First-principles data

compound, symmetry, system, theory, remark, highest Γ-point phonon frequency [cm-1], experiment
hexagonal Au4CuAl5, #187, -, MACE-MPA-0 (machine-learned potential), doubtful: it relaxed to a cell whose proportions differ from the given one's by over 8%; without LO-TO splitting, 306, -
beta-sodium disulfide, -, "(11-20) biaxial strain, ε = -3%", GGA-PBEsol, without LO-TO splitting, 447, "unstrained NaS (P63/mmc): highest zone-centre phonon 450 cm⁻¹ (powder, Raman)"
Al2InGa3N6, P31m, -, PET-OMat-S (machine-learned potential), without LO-TO splitting, 722, -
tetragonal ordered Sc0.6In0.4N, #139, "(001) biaxial strain, ε = -3%", PET-OMat-S (machine-learned potential), without LO-TO splitting, 570, -
CsCl-type AlRu, -, -, GGA-PBEsol, without LO-TO splitting, 323, -
VMoN2, P-3m1, -3% biaxial strain in the (0001) plane, GGA-PBEsol, without LO-TO splitting, 685, -
rock-salt scandium nitride, #225, applied [110]–[001] shear of +3.38%, DFT-LDA, without LO-TO splitting, 323, "ScN (Fm-3m): highest zone-centre phonon 340.7 cm⁻¹ (film, spectroscopic ellipsometry)"
monoclinic Ca2Mg4PBi3, #8, -, PET-MAD-S 1.6+D3(BJ) (machine-learned potential), without LO-TO splitting, 300, -